Calculated properties

With DFT (r2SCAN), we obtain for MgHg2Be2Te5 [R3m, #160] a volume per atom of 29.9 Å³/atom. When unstrained TiAg (P4/mmm) is measured, the volume is 17.17 Å³/atom (diffraction). With DFT (r2SCAN), we obtain for B11 TiAg [P4/nmm, #129] (uniaxial [110] strain of -0.8%) a volume per atom of 17.1 Å³/atom. Calculations on TiCoGe [P-62m, #189] with MACE-MPA-0 (machine-learned potential) yield a volume per atom of 13.8 Å³/atom. With PET-MAD-S 1.6 (machine-learned potential), we obtain for MgCd3S2Se2 [R3m, #160] ((0001) plane strained biaxially by +2%) a volume per atom of 21.4 Å³/atom. With DFT (PBEsol), we obtain for SrCaSn2O6 [P4/mmm, #123] a volume per atom of 13.2 Å³/atom. Calculations on Y2ScNi9 [R-3m] with DFT (PBEsol) yield a volume per atom of 13.5 Å³/atom. With SevenNet-l3i5 (machine-learned potential), we obtain for V5Cu [P4/mmm, #123] a volume per atom of 13.3 Å³/atom. Calculations on In3ScO6 [R-3] with DFT (r2SCAN) yield a volume per atom of 12.9 Å³/atom. With PET-MAD-S 1.6 (machine-learned potential), we obtain for AgMg5 [I4/mcm, #140] a volume per atom of 22.5 Å³/atom. Experiment gives AgBiS2 (P-3m1) a volume of 22.79 Å³/atom (diffraction). With optPBE-vdW, we obtain for AgBiS2 (silver bismuth sulphide) [R3m, #160] a volume per atom of 28.1 Å³/atom. When CaMoO4 (I41/a) at ambient pressure is measured, the volume is 12.98 Å³/atom (diffraction). With hybrid DFT (HSE06), we obtain for powellite (calcium molybdenum oxide) (pressurized to 4 GPa) a volume per atom of 12.6 Å³/atom. Calculations on Sc4CoCu3 [P4/mmm] with vdW-DF-cx yield a volume per atom of 16.0 Å³/atom. With DFT (PBEsol), we obtain for Pt6Ag2Zn [Fmmm, #69] a volume per atom of 15.1 Å³/atom. Calculations on Hf3AlC [Cmcm] with PET-OMat-S (machine-learned potential) yield a volume per atom of 17.4 Å³/atom. Experimentally, SnS (Pnma) has a volume of 24.19 Å³/atom (diffraction). With DFT (r2SCAN), we obtain for SnS (stannous sulfide) [P63/mmc, #194] a volume per atom of 24.8 Å³/atom. Calculations on Rh6PtCu [C2/m, #12] with DFT (PBEsol) yield a volume per atom of 13.5 Å³/atom.